* W3GaC2 (P63/mmc), -0.8% biaxial strain in the (0001) plane: PET-MAD-S 1.6 (machine-learned potential) atomic volume 12.2 Å3/atom
* ScNbO₄ (scandium orthoniobate) (Cmmm), under uniaxial strain of -0.8% in the [100] direction: G0W0+BSE lowest direct exciton binding energy 0.589 eV, index of refraction n at a wavelength of 589 nm accounting for electron-hole attraction 2.377
* MgAg₂SiTeSe₃ (Cm): DFT-r2SCAN atomic volume 26.5 Å3/atom
* Fr₂AgCl₆ (Fm-3m), 6 GPa: HSE12 calculated band gap 0.00 eV
* InBi₂Te₄ (Pbam): DFT-PBEsol mass density 7.697 g cm⁻³, average nearest-neighbor distance ⟨dNN⟩ 3.007 Å, lattice constant a 7.731 Å, lattice parameter b 12.41 Å, lattice parameter c 4.690 Å, average distance from the Te site to its first coordination shell 3.127 Å
* VAu3 (Pm-3m), spins tetrahedral: DFT-PBEsol net spin moment 0.00 μB per atom
* MgMnZn (P4/nmm): DFT-HSE06 (remark: doubtful: a missing or small moment may come from starting with too little spin, or none) ΔHf 0.74 eV per atom
* BaPb2Te3 (P-3m1), -0.5% biaxial strain in the (0001) plane: DFT-HSE06 calculated band gap 1.80 eV
* cubic titanium disulphide, ε_biax = +2% in the (110) plane: DFT (LDA) atomic volume 18.5 Å3/atom; vs expt.: unstrained TiS2 (C2/m): volume 39.12 Å³/atom (diffraction)
* Rh₅Ni₃ (I-4m2), same cell size and shape as Co₅Ni₃: DFT-HSE06 calculated band gap 0.00 eV
* TiAgCo2 (P4/mmm): DFT-PBEsol second-order elastic constant C12 119.5 GPa, second-order elastic constant C13 163.0 GPa, second-order elastic constant C33 264.5 GPa, second-order elastic constant C44 142.7 GPa, largest single-site spin moment (m_max) 0.594 μB, Poisson's ratio (Voigt–Reuss–Hill average) 0.281
* GaAl₃P₃As (P3m1): DFT-r2SCAN ΘD (elastic) 477.8 K
* Pb₈S₅SeTe₂ (P2/m): DFT-r2SCAN (remark: doubtful) conduction-band effective mass 0.17 m0
* LaMnTiPb₂ (I-4m2): MACE-MPA-0 (machine-learned potential) (remark: not the ground state) incompressibility 60 GPa
* MgCuCl₃ (R-3): DFT-HSE06 ΔHf -1.44 eV per atom
* Pt₂NiSi₂ (P3m1): GAM ΔHf -0.18 eV per atom